{"compound": "Cd3Hg3Se2Te4", "space_group": "P3m1", "method": "DFT-PBE", "unit-cell edge length a [Å]": 4.609, "unit cell dimension c [Å]": 22.53}
{"compound": "Mo2SSe3", "space_group": "Imm2", "method": "r2SCAN+D3(BJ)", "unit-cell edge length a [Å]": 3.268, "lattice parameter b [Å]": 25.72, "unit cell dimension c [Å]": 5.658}
{"compound": "CHf3N2", "space_group": "P-3m1", "system": "substitutional Zr on the Hf site (ZrHf) (next to 6 N), 8.33% zirconium-substituted, +0.8% equibiaxial strain in (0001) ∥ cubic {111}", "method": "DFT-PBE", "unit-cell edge length a [Å]": 3.274, "unit cell dimension c [Å]": 7.893, "average distance from the dopant site to its 6 nearest neighbors [Å]": 2.308, "relative change in mean atomic volume [%]": 0.133}
{"compound": "Hf2ZrS5Te", "system": "sheet", "method": "DFT-PBE", "unit-cell edge length a [Å]": 3.709, "lattice parameter b [Å]": 19.24, "average nearest-neighbor distance ⟨d_NN⟩ [Å]": 2.579, "thickness between the outermost atoms [Å]": 3.406, "average distance d_avg from S to the 3 nearest atoms [Å]": 2.557}
{"compound": "Ge3Si7", "space_group": "Cm", "method": "DFT-PBE", "unit-cell edge length a [Å]": 13.03, "lattice parameter b [Å]": 3.929, "unit cell dimension c [Å]": 9.622, "conventional unit-cell parameter β [degrees]": 119.5}
{"compound": "In3AlO6 (indium aluminum oxide)", "space_group": "R3", "system": "substitutional Cd on the In site (CdIn) (site 1 of 3), 1-in-12 replacement", "method": "DFT (LDA)", "unit-cell edge length a [Å]": 5.301, "unit cell dimension c [Å]": 13.97, "average distance from the dopant site to its 6 nearest neighbors [Å]": 2.252, "relative change in mean atomic volume [%]": 0.595}
{"compound": "PbGePBr", "space_group": "Pmn21", "system": "Al substituting for Ge, 12.5% Al", "method": "rev-vdW-DF2", "unit-cell edge length a [Å]": 3.853, "lattice parameter b [Å]": 11.52, "unit cell dimension c [Å]": 4.582, "average distance from the dopant site to its 3 nearest neighbors [Å]": 2.397, "relative change in mean atomic volume [%]": -0.398}
{"compound": "GeSb2Te4", "space_group": "R3m", "system": "substitutional Ga on the Ge site (GaGe), 1-in-4 replacement", "method": "rev-vdW-DF2", "unit-cell edge length a [Å]": 4.264, "unit cell dimension c [Å]": 41.34, "average distance from the dopant site to its 3 nearest neighbors [Å]": 2.839, "relative change in mean atomic volume [%]": -0.514}
{"compound": "ClF5Li6", "space_group": "P2/m", "system": "substitutional S on the F site (SF) (site 2 of 3), 1-in-10 replacement", "method": "DFT-PBE", "unit-cell edge length a [Å]": 5.222, "lattice parameter b [Å]": 3.138, "average distance from the dopant site to its 2 nearest neighbors [Å]": 2.453, "relative change in mean atomic volume [%]": 5.114}
{"compound": "GaAlSbBi", "space_group": "P3m1", "system": "Pb substituting for Ga, under +0.75% of biaxial strain in the (0001) plane (on the ordered crystal's own axes), 1 in 9", "method": "DFT-PBE", "unit-cell edge length a [Å]": 4.494, "unit cell dimension c [Å]": 7.386, "average distance from the dopant site to its 4 nearest neighbors [Å]": 2.998, "relative change in mean atomic volume [%]": 0.673}
{"compound": "Mo", "system": "(111)-cut slab, ca. 13 Å thick", "method": "DFT-PBE", "unit-cell edge length a [Å]": 4.471, "average nearest-neighbor distance ⟨d_NN⟩ [Å]": 2.619, "thickness between the outermost atoms [Å]": 11.32}
{"compound": "MnFe3Ni4 intermetallic", "space_group": "I4/mmm", "method": "DFT-PBE", "unit-cell edge length a [Å]": 5.084, "unit cell dimension c [Å]": 7.109}
{"compound": "sulvanite Cu3NbS4", "system": "substitutional Ti on the Nb site (TiNb), 1-in-4 replacement", "method": "DFT-PBEsol", "unit-cell edge length a [Å]": 5.416, "average distance from the dopant site to its 4 nearest neighbors [Å]": 2.265, "relative change in mean atomic volume [%]": -0.292}
{"compound": "InAlPAs", "space_group": "P3m1", "method": "DFT-PBE", "unit-cell edge length a [Å]": 4.108, "unit cell dimension c [Å]": 6.807, "ρ_calc [g cm⁻³]": 4.134, "average nearest-neighbor distance ⟨d_NN⟩ [Å]": 2.500, "minimum atomic pair distance r_min [Å]": 2.470}
{"compound": "HgGeSe2", "space_group": "Pmn21", "method": "DFT-PBEsol", "unit-cell edge length a [Å]": 3.921, "lattice parameter b [Å]": 4.519, "unit cell dimension c [Å]": 10.55, "ρ_calc [g cm⁻³]": 7.655, "average nearest-neighbor distance ⟨d_NN⟩ [Å]": 2.492, "minimum atomic pair distance r_min [Å]": 2.426}
{"compound": "AuAgTe4 (gold silver telluride)", "space_group": "P2/c", "method": "DFT-r2SCAN", "unit-cell edge length a [Å]": 9.007, "lattice parameter b [Å]": 4.604, "unit cell dimension c [Å]": 10.24, "expt.": "b = 4.478 Å (X-ray structure refinement, on the paper's own axes)"}